Simulation summary

* RuGa2 (P4/mmm): GAM atomic volume 18 Å³/atom
* TaZn5 (P-62m): DFT-r2SCAN atomic volume 15 Å³/atom
* ZnHg5Te6 (I222): PET-OMat-S (machine-learned potential) atomic volume 32 Å³/atom
* Cs2KRbAu2P2 (Pm), at 4 GPa: DFT-r2SCAN atomic volume 28 Å³/atom
* Ga7As4Sb3 (R3m), pressure: 2 GPa: DFT-r2SCAN atomic volume 25 Å³/atom
* Ta2TiGeSi5 (C2): DFT-r2SCAN atomic volume 15 Å³/atom
* LaCuTe (P-6m2): SG4 atomic volume 23 Å³/atom
* SnGe4 (Imma): r²SCAN+rVV10 atomic volume 25 Å³/atom
* Ti2Ir3Ga (P4/mmm): DFT (LDA) atomic volume 14 Å³/atom
* Ta5Nb3AlGaGe2 (P1): vdW-DF2 atomic volume 18 Å³/atom
* SrIrSi (P4/nmm): HSE12s atomic volume 24 Å³/atom
* Al7As5Sb2 (R3m), pressure: 6 GPa: HISS atomic volume 23 Å³/atom
* MgZn4Se2Te3 (R3m), under uniaxial strain of -1% in the [1-100] direction: DFT-HSE06 atomic volume 27 Å³/atom
* SnSi2Ge3 (Imm2): r²SCAN+rVV10 atomic volume 23 Å³/atom
* Ca5AsP7 (Cm): DFT-r2SCAN atomic volume 23 Å³/atom
* MnCo2Zn4 (R-3m): DFT-r2SCAN (remark: doubtful: the cells may differ in a second way, such as a distortion that only some of them made, so their differences needn't come from the stated change) atomic volume 13 Å³/atom
* Cs3RbAu2P2 (Pm): SevenNet-l3i5 (machine-learned potential) atomic volume 36 Å³/atom
* CaB2GeO6 (R-3): PET-OMat-S (machine-learned potential) atomic volume 10 Å³/atom
* cooperite (PtS): DFT-PBEsol atomic volume 18 Å³/atom [experiment: volume 18.36 Å³/atom (diffraction)]
* TaWSe3S (Pm), +1.5% isotropic strain within the (001) plane: rVV10 atomic volume 22 Å³/atom
* Hf2Pt2Se7Te (P3m1), at 8 GPa: vdW-DF3-opt1 atomic volume 20 Å³/atom
* W2MoS6 (Cm), +2.4% isotropic strain within the (001) plane: r²SCAN+D3(BJ) atomic volume 19 Å³/atom
* SrAg2Se2 (R-3m): DFT-HSE06 atomic volume 25 Å³/atom
* MoGe (P213): DFT-r2SCAN atomic volume 15 Å³/atom
* Sn3As4 (P-43m): DFT-r2SCAN atomic volume 28 Å³/atom
* Sn7C (P-43m): HSEsol atomic volume 29 Å³/atom
* Sc2HfN (Immm): DFT-HSE06 atomic volume 18 Å³/atom
* HgSiF6 (R-3): SCAN+rVV10 atomic volume 12 Å³/atom
* BrCl (Cmcm), +1% isotropic strain within the (100) plane: rVV10 (remark: doubtful: it relaxed to a cell whose proportions differ from the given one's by over 8%) atomic volume 29 Å³/atom
* Na2NiZnO4 (P2/m), under uniaxial strain of -1.2% in the [100] direction: HISS atomic volume 10 Å³/atom
* Si-III, under uniaxial strain of +3% in the [001] direction: DFT-PBEsol atomic volume 18 Å³/atom [experiment: unstrained Si (Ia-3): volume 18.26 Å³/atom (diffraction)]
* Hf2Si2TeSe (P4mm): PET-MAD-S 1.6 (machine-learned potential) atomic volume 21 Å³/atom